* Ga (No. 166): DFT-r2SCAN lattice constant a 6.997 Å, lattice constant c 18.38 Å, density 5.349 g/cm³, mean distance to the nearest neighbour 2.518 Å, shortest distance between two atoms 2.409 Å; vs measured: Ga (orthorhombic, Cmce): density 5.904 g/cm³ (302.8 K, solid)
* HfTiGe2Si2 (F222): DFT-PBE lattice constant a 5.055 Å, lattice constant b 8.658 Å, lattice constant c 8.871 Å, density 7.318 g/cm³, mean distance to the nearest neighbour 2.642 Å, shortest distance between two atoms 2.630 Å
* ferroelectric LiTaO3 (No. 161): DFT-PBEsol lattice constant a 5.144 Å, lattice constant c 13.78 Å, density 7.442 g/cm³, mean distance to the nearest neighbour 1.945 Å, shortest distance between two atoms 1.922 Å; vs measured: a = 5.153, c = 13.767 Å (powder XRD), density 7.454 g/cm³ (R3c)
* FeCoB (No. 46): DFT-PBEsol lattice constant a 4.161 Å, lattice constant b 4.993 Å, lattice constant c 4.985 Å, density 8.056 g/cm³, mean distance to the nearest neighbour 2.111 Å, shortest distance between two atoms 2.080 Å
* willemite-II Si3N4, C(N) center, site fraction 1/16: DFT-PBEsol lattice constant a 6.483 Å, mean distance from the doped site to its 3 nearest neighbours 1.823 Å, change in volume per atom 1.198 %
* CdHgSe2 (No. 115), at a (001) biaxial strain of +0.5%: DFT-PBE lattice constant a 4.435 Å, lattice constant c 6.157 Å
* AgIO3 (No. 173): DFT-r2SCAN lattice constant a 5.913 Å, lattice constant c 5.579 Å
* TaMoN2 (P-6), Nb substituting for Mo (site 2 of 3), 1 in 9: DFT-PBEsol lattice constant a 5.141 Å, lattice constant c 5.743 Å, mean distance from the doped site to its 6 nearest neighbours 2.147 Å, change in volume per atom 0.334 %
* RhPtO4 (No. 156): PBE+D3(BJ) lattice constant a 3.109 Å, lattice constant c 8.528 Å
* epsilon-TaN (No. 189): DFT (LDA) lattice constant a 5.148 Å, lattice constant c 2.876 Å, density 14.71 g/cm³, mean distance to the nearest neighbour 2.063 Å, shortest distance between two atoms 2.025 Å; vs measured: a = 5.191, c = 2.906 Å (ε, hexagonal), density 13800 kg/m³ (ε, hexagonal)
* Zr3N2O3 (No. 36), C(N) center (4-fold site), 25% C doping: DFT-PBE lattice constant a 4.037 Å, lattice constant b 10.78 Å, lattice constant c 10.84 Å, mean distance from the doped site to its 4 nearest neighbours 2.223 Å, change in volume per atom 1.255 %
* MnS (No. 166): DFT-PBE lattice constant a 3.641 Å, lattice constant c 8.831 Å